Simulation summary

Rb4Nb3SbO12 (R-3m)
functional: r2SCAN
E_form: -2.43 eV per atom

BaMgBi2 (No. 11)
functional: HSE06 with spin-orbit coupling
HSE06 band gap including spin–orbit coupling: 0.21 eV
topological gap (HSE06): 0.21 eV

CsCl-type RuAl
functional: PBEsol
magnetization M: 0.00 μB per atom

KAgTe (No. 129)
functional: HSE06
calculated smallest direct gap: 1.67 eV

La2InBi4 (No. 115)
functional: PBEsol
λ × mean-squared phonon energy: 28 meV²
ω_log: 7.9 meV

Pb3(AsO4)2 (No. 166)
functional: r2SCAN, of the electrons alone, at long wavelengths
n_max − n_min: 0.056
refractive index n: 2.190
observed: Pb3(AsO4)2 (P21/c): refractive index = 2.14 (at 589 nm)

Zr3Po3Cl14 (No. 3)
functional: HSE06 with spin-orbit coupling
HSE06+SOC band gap indirectness (E_dir − Eg): 0.04 eV

ScCu4Ga (Cmmm)
functional: r2SCAN
magnetization M: 0.00 μB per atom

CaPtCd (No. 189)
functional: phonons alone in PBEsol, at 300 K
electron mean free path λ (300 K): 18.2 nm

CdZrN2 (No. 156)
functional: r2SCAN+D4 with independent particles and r2SCAN+D4's gap
independent-particle electronic dielectric constant: 8.48
spread in the absorption edge across light polarizations: 0.59 eV

CaIr2Si2 (No. 139)
functional: PBEsol
ω_log: 22.4 meV
λ × mean-squared phonon energy: 190 meV²

Zr3C2N (No. 164)
functional: r2SCAN
magnetization M: 0.00 μB per atom

K2BaAu3Sb3 (No. 193)
functional: r2SCAN+rVV10
calculated energy gap: 0.00 eV

tetragonal TlInSe2
functional: r2SCAN+rVV10
V/N: 27.9 Å^3/atom
observed: volume = 27.90 Å³/atom (diffraction)

NaDyPb2 (No. 123)
functional: PBEsol, Reuss's bound at 300 K
Reuss lower bound on the bulk modulus at T = 300 K from GGA-PBEsol: 32 GPa

PdBi4I2 (No. 140)
functional: r2SCAN+rVV10
density ρ: 8.20 g/cm³
energy relative to the most stable decomposition products: 130 meV per atom
cohesive energy per atom: 2.67 eV per atom
Fermi-level density of states: 0.40 per eV per atom